GeZrSi2O8 (No. 82) was studied in MACE-MPA-0 (machine-learned potential) (remark: without LO-TO splitting), where its maximum zone-center phonon frequency (no LO-TO splitting) equals 896 cm⁻¹.

α-quartz SiO2 (No. 154) (+1.6% (0001) biaxial strain) was studied in non-SCC DFTB (tight binding), where its strain energy equals 1.398 meV per atom and its average in-plane stress (tensile positive) equals 1.118 GPa.

In2TeSe (No. 160) was studied in PET-OMat-S+D3(BJ) (machine-learned potential), where its atomic volume equals 32.3 Å3/atom.

In the lab, unstrained NiCl2 (R-3m) shows an ordered moment of 2.11 μB (for Ni). CdCl2-type NiCl2 (R-3m) (-2% biaxial strain in the (0001) plane) was studied in DFT-LDA, where its maximum local spin moment equals 1.344 Bohr magnetons, its strain energy equals 6.631 meV per atom and its average in-plane stress (tensile positive) equals -3.009 GPa.

Sc5InN6 (No. 10) (under uniaxial strain of -2% in the [010] direction) was studied in DFT (PBE), where its atomic volume equals 11.6 Å3/atom.

WMoAl10 (No. 149) (under uniaxial strain of +1% in the [1-100] direction, other dimensions fixed) was studied in DFT-LDA, where its density of states within about 0.4 eV of the Fermi energy equals 0.198 states/eV per atom.

As measured, CaAuAs (P63/mmc) has a = 4.378, c = 7.939 Å (hexagonal, powder XRD). CaAuAs (No. 194) was studied in DFT (PBEsol), where its lattice parameter along the a axis equals 4.385 angstrom, its lattice constant c equals 7.860 angstrom, its crystallographic density D_x equals 7.914 g/cm³ and its mean distance to the closest neighbouring atom equals 2.756 angstrom.

Ba2SrTi3O9 (No. 65) was studied in SevenNet-l3i5 (machine-learned potential), where its atomic volume equals 12.8 Å3/atom.

Within PBE0, Cd2SSe (No. 31) (+3.6% [100]/[010] shear strain) is found to have a calculated direct band gap of 2.395 eV.

Within DFT (PBEsol), GeSi2N4 (Cc) (-2.25% biaxial strain in the (001) plane) (remark: doubtful) is found to have a m_h* (harmonic average over directions) of 1.264 m0.

Within DFT-LDA, GeSnSSe (R3m) (+2% biaxial strain in the (0001) plane, other dimensions held) is found to have a strain energy of 7.484 meV per atom and an average in-plane stress (tensile positive) of 2.586 GPa.

Ga6PAs5 (No. 8) was studied in DFT (PBE), where its shortest bond length from Ga to its first coordination sphere equals 2.404 angstrom and its distance from Ga to its farthest first-shell neighbor equals 2.497 angstrom.

Experiment gives unstrained AlNi (Pm-3m) a volume of 11.96 Å³/atom (diffraction). Within EAM (force field), B2 AlNi (No. 221) (+3% (111) biaxial strain) is found to have an atomic volume of 11.9 Å3/atom.

SrBaHf2O6 (No. 123) was studied in CHGNet 0.3.0 (machine-learned potential), where its atomic volume equals 14.6 Å3/atom.

Within r2SCAN+rVV10, LiSbO2 (No. 156) (remark: doubtful: it relaxed to a cell whose proportions differ from the given one's by over 8%) is found to have a m_h* (harmonic average over directions) of 1.497 m0.

NaLaTi2O6 (No. 38) (+1.2% (010) biaxial strain) was studied in DFT (PBEsol), where its strain energy equals 3.439 meV per atom and its average in-plane stress (tensile positive) equals 4.160 GPa.